{"formula": "MoCu2Br6", "sg": "R-3, #148", "case": "constrained to the Cu2MoCl6 lattice", "xc": "rev-vdW-DF2", "magnetic moment per atom [Bohr magnetons per atom]": 0.2}
{"formula": "HfCs2Br5I", "sg": "I4mm, #107", "xc": "DFT (PBEsol)", "computed Eg [eV]": 2.6}
{"formula": "CdAgSeF", "sg": "P4/nmm, #129", "case": "constrained to the AgPbSeF lattice", "xc": "DFT (PBEsol)", "DOS near EF (about ±0.2 eV) [states/eV per atom]": 0.158}
{"formula": "ordered Pb2ZnS1.5Se1.5", "sg": "C2/m, #12", "xc": "hybrid DFT (HSE06)", "computed direct gap Eg,dir [eV]": 0.869}
{"formula": "Al2Ag3Co2", "sg": "C2/m, #12", "xc": "DFT (r2SCAN)", "cell parameter a [angstrom]": 8.969, "lattice parameter b [angstrom]": 2.848, "c lattice constant [angstrom]": 7.815, "mass density [g/cc]": 8.245, "average distance from each atom to its closest neighbor [angstrom]": 2.515, "conventional unit-cell parameter β [degrees]": 91.60}
{"formula": "Ga2ZnAg", "sg": "Cmcm, #63", "xc": "DFT (PBEsol)", "mean atomic volume [A^3/atom]": 17}
{"formula": "Ca4SiGeO8", "sg": "Cmmm", "xc": "hybrid DFT (HSE06)", "computed Eg [eV]": 5.9}
{"formula": "Zr6SiP2", "sg": "P-62m, #189", "xc": "DFT (r2SCAN)", "elastic constant C33 [GPa]": 229.6, "elastic constant C44 [GPa]": 90.44, "VRH Poisson's ratio": 0.259, "polycrystalline longitudinal sound velocity [km s⁻¹]": 6.328, "polycrystalline transverse sound velocity [km s⁻¹]": 3.609, "Debye temperature from elastic wave velocities [K]": 447.0}
{"formula": "Ti7Sb", "sg": "I4/mmm, #139", "xc": "PET-MAD-S 1.6 (machine-learned potential)", "wavenumber of the lowest-lying optical phonon at the Brillouin zone centre (negative if imaginary) [1/cm]": 116.7}
{"formula": "ordered W0.25Mo0.75", "sg": "P2/m, #10", "xc": "DFT (r2SCAN)", "mean atomic volume [A^3/atom]": 16}
{"formula": "InAg6Ni3Sb", "sg": "Cm, #8", "case": "uniaxial strain ∥ [010]: +0.5%", "xc": "hybrid DFT (HSE06)", "computed Eg [eV]": 0.0}
{"formula": "Mo2Sr3Se7", "sg": "I4/mmm, #139", "xc": "PET-OMat-S (machine-learned potential)", "remark": "without LO-TO splitting", "ω_max(Γ) [1/cm]": 270}
{"formula": "Ga5N2PAs2", "sg": "Imm2, #44", "xc": "DFT (r2SCAN)", "mean atomic volume [A^3/atom]": 17}
{"formula": "Ni2WSi3", "sg": "R3m, #160", "xc": "DFT (PBEsol)", "formation energy [eV atom⁻¹]": -0.2}
{"formula": "Na2TlInCl4", "sg": "Imma", "case": "on the lattice of Na2TlInBr4", "xc": "DFT-LDA", "reciprocal of the direction-averaged inverse hole effective mass [mₑ]": 2.557}
{"formula": "Ti4WNbSi2C8", "sg": "Pm, #6", "xc": "DFT (r2SCAN)", "cell parameter a [angstrom]": 5.790, "lattice parameter b [angstrom]": 3.256, "c lattice constant [angstrom]": 10.59, "mass density [g/cc]": 5.162, "average distance from each atom to its closest neighbor [angstrom]": 1.961, "conventional unit-cell parameter β [degrees]": 91.31}
{"formula": "Al5N3As2", "sg": "C2, #5", "xc": "DFT (PBEsol)", "remark": "doubtful", "reciprocal of the direction-averaged inverse hole effective mass [mₑ]": 1.098}
{"formula": "Pd2CoTi2Si4", "sg": "P-3m1, #164", "case": "uniaxial strain ∥ [11-20]: -0.8%", "xc": "DFT (PBEsol)", "mean atomic volume [A^3/atom]": 15}
{"formula": "V3B2", "sg": "P4/mbm", "case": "-0.8% biaxial strain in the (001) plane", "lab value": "unstrained V3B2 (P4/mbm): volume 10.02 Å³/atom (diffraction)", "xc": "DFT (r2SCAN)", "mean atomic volume [A^3/atom]": 10}
{"formula": "ZrCdO3", "sg": "Pnma, #62", "case": "at p = 5 GPa", "xc": "vdW-DF2", "computed Eg [eV]": 2.4}
{"formula": "K2ZrTaO6", "sg": "Fm-3m", "xc": "SevenNet-l3i5 (machine-learned potential)", "modulus of rigidity (Hill average) [GPa]": 72.89, "Young's modulus (Voigt–Reuss–Hill average) [GPa]": 189.5, "elastic constant C11 [GPa]": 312.7, "elastic constant C12 [GPa]": 80.16, "elastic constant C44 [GPa]": 52.82, "VRH Poisson's ratio": 0.300}
{"formula": "ordered CuIn0.5Ga0.5S2", "sg": "I-42m, #121", "case": "at p = 3 GPa", "xc": "hybrid DFT (HSE06)", "conduction-band effective mass [mₑ]": 0.18}
{"formula": "W2TaHfC4", "sg": "C2/m, #12", "case": "(001) in-plane biaxial strain of +0.8%", "xc": "PET-OMat-S (machine-learned potential)", "E_strained − E_unstrained [meV/atom]": 2.740, "mean in-plane stress σ∥ (positive = tensile) [GPa]": 4.914}
{"formula": "ZnCd2SnSe4", "sg": "P1, #1", "xc": "hybrid DFT (HSE06)", "mass density [g/cc]": 5.424, "average distance from each atom to its closest neighbor [angstrom]": 2.578, "cell parameter a [angstrom]": 7.305, "lattice parameter b [angstrom]": 8.419, "c lattice constant [angstrom]": 8.575, "average distance from the Sn site to its 4 nearest neighbors [angstrom]": 2.863}
{"formula": "Sb2O2Se", "sg": "Immm", "xc": "DFT (r2SCAN)", "R at 589 nm [%]": 40.78, "589 nm refractive index": 4.060, "imaginary part of the refractive index at 589 nm": 1.349, "193 nm refractive index": 1.339, "imaginary part of the refractive index at 193 nm": 1.154}
{"formula": "Pb4GeS5", "sg": "I4, #79", "xc": "DFT (PBEsol)", "conduction-band effective mass [mₑ]": 0.36}
{"formula": "AlNiPd6", "sg": "P4/mmm, #123", "xc": "PET-OMat-S (machine-learned potential)", "remark": "without LO-TO splitting", "ω_max(Γ) [1/cm]": 227}
{"formula": "HfSrO3", "sg": "Cmcm, #63", "lab value": "HfSrO3 (cubic perovskite, Pm-3m): band gap 6.1 eV", "xc": "WC", "computed Eg [eV]": 3.7}
{"formula": "CaWSe4", "sg": "I41/a", "xc": "PET-MAD-S 1.6 (machine-learned potential)", "modulus of rigidity (Hill average) [GPa]": 13.99, "Young's modulus (Voigt–Reuss–Hill average) [GPa]": 37.38, "elastic constant C11 [GPa]": 66.13, "elastic constant C12 [GPa]": 28.90, "elastic constant C13 [GPa]": 27.69, "elastic constant C33 [GPa]": 46.52}
{"formula": "AgNi", "sg": "Pmma, #51", "xc": "optB88-vdW", "magnetic moment per atom [Bohr magnetons per atom]": 0.1}
{"formula": "V2HfSiC4", "sg": "P3m1, #156", "xc": "DFT (r2SCAN)", "formation energy [eV atom⁻¹]": -0.1}
{"formula": "Sn2CuPd2Au", "sg": "P3m1, #156", "case": "uniaxially strained by +1% along [1-100], zero transverse strain", "xc": "DFT (r2SCAN)", "DOS near EF (about ±0.2 eV) [states/eV per atom]": 0.305, "E_strained − E_unstrained [meV/atom]": 0.921, "axial stress under uniaxial loading (tensile positive) [GPa]": 1.663}